DFT results

| formula | space group | system | theory | result | experiment |
|---|---|---|---|---|---|
| HfZn3 | Pm-3m | on the lattice of NbZn3 | PBEsol | electronic density of states near the Fermi level (within about 0.2 eV) 0.559 states/eV per atom; mean Fermi speed 5.044 10⁵ m/s; isotropic shear modulus μ (Hill approximation) 64.56 GPa; polycrystalline Young's modulus (Hill) 171.0 GPa; elastic tensor component C11 203.2 GPa; elastic tensor component C12 141.7 GPa | - |
| BaNaP | P4/nmm | - | vdW-DF3-opt2 | CBM effective mass 0.29 m_0 | - |
| 2H-niobium disulphide | - | -2.4% biaxial strain in the (0001) plane | r2SCAN+rVV10 | electronic density of states near the Fermi level (within about 0.2 eV) 0.809 states/eV per atom; strain energy 18.41 meV atom⁻¹; average in-plane stress (tensile positive) -6.576 GPa | - |
| beryllia (BeO) | Pm-3n | at 10 GPa | r²SCAN | cell volume per atom 8.0 Å^3/atom | BeO (P63mc) at ambient pressure: volume = 6.90 Å³/atom (diffraction) |
| Al3GaMg2O8 | Cm | - | HSE06 | theoretical VBM–CBM gap 6.32 eV | - |
| Ir2O6Sr | P-31m | +3.6% shear strain between [11-20] and [1-100] | PBEsol | lowest ω_opt(Γ) (< 0 if imaginary) 107.9 cm⁻¹ | - |
| CoSe2 | Pnnm | on the lattice of CoTe2 | LDA | electronic density of states near the Fermi level (within about 0.2 eV) 0.875 states/eV per atom; DOS spin polarization near E_F -2.32 %; maximum site-projected spin moment 0.457 μB | - |
| GeIn2PbTe2 | Cm | +1% biaxial strain in the (001) plane | rVV10 | longest center-to-vertex distance in the Ge coordination polyhedron 2.774 angstrom; ε_zz (z normal to the (001) plane) -0.662 % | - |
| PbTe2 | I4/mcm | - | r²SCAN | cell volume per atom 33.8 Å^3/atom | - |
| Al2Ba2GeSiZn4 | Amm2 | -1.5% uniaxial strain along [001] | PBEsol | lowest ω_opt(Γ) (< 0 if imaginary) 51.11 cm⁻¹ | - |
| Ga5N4Sb | Imm2 | on the lattice of Ga5N4As | PET-MAD-S 1.6 (machine-learned potential) | lowest ω_opt(Γ) (< 0 if imaginary) 77.34 cm⁻¹ | - |
| GeTa | P-6m2 | - | PBEsol | cell volume per atom 16.5 Å^3/atom | - |